First-principles data

neodymium ferrite (Pm-3m), at 20 GPa by rigid-ion Morse (force field) (remark: not the ground state) → mean atomic volume 10.9 A^3/atom; vs experimental value: NdFeO3 (Pnma) at ambient pressure: volume = 11.82 Å³/atom (293 K, diffraction)
CoIrRu2CuAl5 (Pm) by SevenNet-0 (machine-learned potential) → mean atomic volume 13.1 A^3/atom
HfTi4Cr2N7 (R3m) by MACE-MPA-0 (machine-learned potential) → mean atomic volume 9.7 A^3/atom
NaGaSeTe (R3m) by r2SCAN+D3(BJ) (remark: doubtful) → mean atomic volume 30.4 A^3/atom
ordered CoSi0.5Ge0.5 (P4/mmm), +2% uniaxial strain along [110] by GGA-PBEsol → mean atomic volume 11.3 A^3/atom
Zn5Se4Te (I-4m2), -1% biaxial strain in the (100) plane by SevenNet-0 (machine-learned potential) → mean atomic volume 24.5 A^3/atom
Ga3AlAs4 (P3m1) by GFN1-xTB (tight binding) → mean atomic volume 23.4 A^3/atom
C15 ScAl2 (Fd-3m), at 5 GPa by PET-OMAD-S (machine-learned potential) → mean atomic volume 16.8 A^3/atom